Simulation summary

r2SCAN+rVV10 gives NiCoPt10 (P2/m) (remark: not the ground state) a computed band gap Eg of 0.00 eV.

HSE06 gives Pb4BaS5 (Immm) a computed band gap Eg of 1.62 eV.

HSE06 predicts that ordered Mg0.25Cd0.5Zn0.25Te (R3m) (under biaxial strain of -2.25% in the (0001) plane) has a computed band gap Eg of 1.74 eV.

optB88-vdW gives ZrTaTi2V2Ru2 (P-4m2) a computed band gap Eg of 0.00 eV.

PBEsol+DMFT gives Zn3FeZr2 (P63/mmc) a computed band gap Eg of 0.00 eV.

LDA gives Zr2HfSe3Te2S (Cm) a computed band gap Eg of 0.00 eV.

PBEsol gives RbCdCO3F (P-6m2) a computed band gap Eg of 1.66 eV. In the lab, it shows an optical gap of 5.05 eV (powder, diffuse reflectance).

M06-SX gives Bi2Na2O2SSe (Cmm2) (chemically ordered, Cmm2) a computed band gap Eg of 2.11 eV.